Calculated properties

We ran PBE on NbMo (Cmmm, #65) (under +1.5% shear between [010] and [100]) and found that its average nearest-neighbour interatomic distance is 2.780 Å, its d_min(Nb–first shell) is 2.780 Å and its distance from niobium to the furthest atom in its first coordination sphere is 2.828 Å.
When TaP (I41md) is calculated with PBE, the lowest Γ-point phonon frequency excluding acoustic modes (imaginary reported as negative) is 140.0 cm⁻¹.
We ran PET-OMat-S (machine-learned potential) on BaCuP (P63/mmc, #194) and found that its atomic volume is 23.7 Å³/atom.
When InBP2 (R3m) is calculated with PBE+D3, the DOS within ~0.2 eV of E_F is 0.066 states/eV per atom.
When Al2PAs (R3m) (+3% uniaxial strain along [0001]) is calculated with GFN1-xTB (tight binding), the atomic volume is 21.8 Å³/atom.
We ran RPBE on HfTi2N3 (C2/m, #12) (ordered variant in C2/m) and found that its formation energy from the elements is -1.73 eV atom⁻¹.
When TaMo (Cmmm, #65) (biaxial ε_∥ = +1.5%, (100) plane) is calculated with PBE, the atomic volume is 17.2 Å³/atom.
When H2NiO2 (P-3m1) (at 2 GPa) is calculated with LDA+U (remark: without LO-TO splitting), the maximum zone-center phonon frequency (no LO-TO splitting) is 3518 cm⁻¹. Experiment gives H2NiO2 (beta, brucite type, P-3m1) at ambient pressure a highest zone-centre phonon of 3636 cm⁻¹ (powder, 300 K, FTIR transmission).
We ran PBEsol on Mn6ZnAlC2 (P4/mmm, #123) and found that its DOS within ~0.2 eV of E_F is 0.814 states/eV per atom, its spin polarisation of the electronic states near the Fermi level is -39.33 % and its largest single-site spin moment (m_max) is 2.303 μB.
We ran r2SCAN+rVV10 on VHfSSe3 (P3m1, #156) (uniaxial strain ∥ [11-20]: +2%) and found that its DOS within ~0.2 eV of E_F is 0.236 states/eV per atom, its spin polarisation of the electronic states near the Fermi level is 67.72 % and its largest single-site spin moment (m_max) is 1.424 μB.
When La2FeAlO6 (C2/m, #12) is calculated with MACE-MPA-0 (machine-learned potential), the G_H is 68.90 GPa, the modulus of elasticity (Hill average) is 181.0 GPa, the polycrystalline Poisson's ratio ν (Hill average) is 0.314, the longitudinal wave velocity of the polycrystalline aggregate is 6.303 km/s, the transverse wave speed c_T in a polycrystalline solid is 3.284 km/s and the Debye temperature from elastic wave velocities is 479.6 K.
We ran PBE on Sc4Sb2O (I4/mmm, #139) and found that its calculated density is 5.154 g/cm^3, its average nearest-neighbour interatomic distance is 2.524 Å, its unit-cell parameter a is 4.244 Å, its lattice parameter c is 15.72 Å and its avg. 1NN shell distance (Sc site) is 2.759 Å.
When Co3Ni2Cu3Al8 (Pmm2, #25) (pressure: 20 GPa) is calculated with r2SCAN, the DOS within ~0.4 eV of E_F is 0.289 states/eV per atom, the spin polarisation of the electronic states near the Fermi level is 14.85 % and the largest single-site spin moment (m_max) is 0.572 μB.
When a two-dimensional (2D) nanosheet of ordered ZrS1.25Se0.75 (under an in-plane biaxial strain of +0.8%) is calculated with PBEsol, the conduction band minimum below the vacuum level is 5.27 eV.
We ran PET-OMat-S (machine-learned potential) on ZrTa2N3 (C2/m, #12) (uniaxial strain ∥ [001]: +0.75%) and found that its atomic volume is 11.3 Å³/atom.
We ran r2SCAN on a two-dimensional (2D) nanosheet of MoSe2 (molybdenum(IV) selenide) and found that its ionization potential is 5.57 eV.
We ran GW (G0W0@PBE) on wurtzite BeSe (P63mc) and found that its calculated direct band gap is 5.236 eV. In experiments on BeSe (zincblende, F-43m), the smallest direct gap is 5.5 eV (direct gap at zone centre).
When ZrTiVN3 (P-3m1, #164) (ordered P-3m1 structure with 33% unlike-atom pairs) is calculated with rev-vdW-DF2, the calculated band gap is 0.00 eV.
We ran PBEsol on ordered In0.5Ga0.5P0.75As0.25 (Pmm2, #25) (uniaxial strain ∥ [100]: -1%) and found that its hole eff. mass (directional harmonic avg.) is 0.119 m₀, its energy difference ΔE with respect to the unstrained lattice is 0.797 meV per atom and its uniaxial stress σ (positive in tension) is -1.051 GPa.
When ordered GaP0.5Sb0.5 (P-4m2, #115) (lattice parameters set to Ga2AsSb values) is calculated with optB88-vdW, the elastic modulus C44 is 40.42 GPa, the polycrystalline Poisson's ratio ν (Hill average) is 0.188, the longitudinal wave velocity of the polycrystalline aggregate is 4.376 km/s, the transverse wave speed c_T in a polycrystalline solid is 2.712 km/s and the Debye temperature from elastic wave velocities is 295.5 K.
We ran r2SCAN+D3(BJ)-ATM on ordered AuInSe0.5S1.5 (C2, #5) and found that its conduction-band effective mass is 0.51 m₀.
When a two-dimensional (2D) nanosheet of VNbS4 is calculated with PBEsol (remark: doubtful: it includes the strain energy of another functional's geometry), the formation energy from the elements is -1.02 eV atom⁻¹.
When ZrO2 (zirconium(IV) oxide) (Pca21, #29) (uniaxial strain ∥ [001]: -1.2%) is calculated with PET-OMAD-S (machine-learned potential), the atomic volume is 11.1 Å³/atom. In experiments on unstrained ZrO2 (Pca21), the volume is 11.28 Å³/atom (diffraction).
When TiSn2PtSe8 (C2/m, #12) is calculated with HSE06, the calculated band gap is 0.56 eV.
We ran PBEsol on Na4Sb3Br3 (Cm, #8) and found that its atomic volume is 30.0 Å³/atom.
When L12 Pd3Fe (Pm-3m) is calculated with PBE, the compression modulus is 169 GPa. Measurements on it find a bulk modulus of 188 GPa (atomically ordered cubic (Cu3Au type), single crystal, high-pressure single-crystal neutron diffraction).
We ran revPBE+SOC on Li3Pb (Fm-3m, #225) (lattice parameters set to Li3Ge values) and found that its DOS within ~0.2 eV of E_F is 0.258 states/eV per atom and its avg. Fermi velocity v_F is 8.503 10⁵ m/s.
We ran SCAN on ZnSe (Fm-3m) and found that its atomic volume is 18.7 Å³/atom. As measured, ZnSe (F-43m) has a volume of 22.76 Å³/atom (diffraction).
When BP (boron monophosphide) (P63/mmc, #194) (uniaxial strain ∥ [1-100]: +0.5%) is calculated with PBEsol, the calculated band gap is 0.00 eV. Measurements on unstrained BP (F-43m) find a band gap of 2.1 eV.
When ordered In0.5Ga0.5P0.5As0.5 (R3m, #160) (biaxial ε_∥ = +1%, (0001) plane) is calculated with HSE06, the calculated band gap is 0.68 eV.
We ran PET-MAD-S 1.6 (machine-learned potential) on ZrSiS (zirconium silicon sulfide) (P4/nmm, #129) (+1.6% [100] uniaxial strain, lateral dimensions fixed) and found that its lowest Γ-point phonon frequency excluding acoustic modes (imaginary reported as negative) is 129.5 cm⁻¹.
We ran rigid-ion Morse (force field) on stishovite (SiO2) (P42/mnm) (at 6 GPa) and found that its atomic volume is 8.2 Å³/atom. As measured, SiO2 (P42/mnm) at ambient pressure has a volume of 7.77 Å³/atom (300 K, diffraction).